Calculated properties

Q: What does DFT-r2SCAN give for PtCu₆Al [P6̄m2]?
A: The calculated band gap is 0.00 eV.

Task: estimate the DFT-HSE06 result for BaAl₂Ga₂O₇ [P6₃/m] (at a pressure of 4.5 GPa).
Answer: calculated band gap 6.00 eV

Task: estimate the HSE06+D3 result for C₄Cl₄S₃ [P1̄] (biaxially strained by +0.75% in the (001) plane).
Answer: calculated band gap 3.23 eV

Q: What does DFT-PBEsol give for Sc2Hf5ZrN8 [I4/mmm] (at 2 GPa)?
A: The calculated band gap is 0.00 eV.

Task: estimate the DFT-HSE06 result for ZnPb₂Sn₂Te₅ [R3m].
Answer: calculated band gap 0.00 eV

Task: estimate the B1WC result for SrMg2P2O8 [R-3] (on the lattice of SrMg2As2O8).
Answer: calculated band gap 6.46 eV

Task: estimate the r2SCAN+D3(BJ) result for VW3Se8 [Pmm2] (-1.5% biaxial strain in the (010) plane, other dimensions held).
Answer: calculated band gap 0.00 eV

Task: estimate the DFT-HSE06 result for BaIrO₂ [Cmcm] (biaxially strained by +1% in the (010) plane).
Answer: calculated band gap 0.00 eV

Q: What does DFT (LDA) give for w-InN (biaxially strained by +0.75% in the (0001) plane)?
A: The calculated band gap is 0.00 eV.
In experiments on unstrained InN (P63mc), the band gap is 0.67 eV.

Q: What does DFT-HSE06 give for HgTlAsSe [R3m]?
A: The calculated band gap is 0.00 eV.

Q: What does TASK give for LaNi₂S₄ [I4₁/a] (ferromagnetic)?
A: The calculated band gap is 0.00 eV.

Task: estimate the N12 result for Ta₄IrZn₃ [Pmmm].
Answer: calculated band gap 0.00 eV

Task: estimate the DFT-HSE06 result for In3AlSb4 [Amm2].
Answer: calculated band gap 0.71 eV

Task: estimate the vdW-DF2 result for scheelite-type CaMoO₄ [I4₁/a].
Answer: calculated band gap 3.16 eV
Experimentally, CaMoO4 (I41/a) has a band gap of 3.87 eV (powder, optical band gap).

Task: estimate the RS-DDH result for KNbO₃ [Amm2] (at a pressure of 7.5 GPa).
Answer: calculated band gap 3.46 eV

Task: estimate the optB88-vdW result for GaScB2N4 [I-4m2].
Answer: calculated band gap 0.27 eV